Simulation summary

- c-BN: r²SCANh V/N 5.8 Å^3/atom; vs measured: volume 5.91 Å³/atom (diffraction)
- Y4Ta16Bi4Sb5O4 [Cmmm]: r²SCAN+rVV10 V/N 19.7 Å^3/atom
- beta-Ga2Se3 [Cc]: r²SCAN+rVV10 V/N 24.6 Å^3/atom; vs measured: volume 24.56 Å³/atom (diffraction)
- orthorhombic BaMg2Bi2 [Pnma, #62]: r2SCAN meta-GGA V/N 33.7 Å^3/atom; vs measured: BaMg2Bi2 (P-3m1): volume 33.63 Å³/atom (diffraction)
- BaPtSe3 [P63/mmc]: r²SCAN+rVV10 V/N 26.3 Å^3/atom
- triclinic Cu3In9Se14 [P1, #1]: r2SCAN meta-GGA V/N 28.1 Å^3/atom
- orthorhombic Ca3WN3 [Cmcm, #63]: r2SCAN meta-GGA V/N 16.5 Å^3/atom
- tetragonal Zr2Co [I4/mcm, #140]: r2SCAN meta-GGA V/N 18.6 Å^3/atom; vs measured: volume 18.62 Å³/atom (diffraction)
- orthorhombic OF2 [Imm2, #44]: r²SCAN+rVV10 V/N 13.9 Å^3/atom
- tetragonal ordered Cs0.5K0.5I [P4/mmm, #123]: r²SCAN+rVV10 V/N 50.8 Å^3/atom
- cubic Si2OBr6 [Pa-3, #205]: HSE06 hybrid DFT V/N 49.0 Å^3/atom
- WTeSe [Pnma]: HSE06+D3 V/N 21.4 Å^3/atom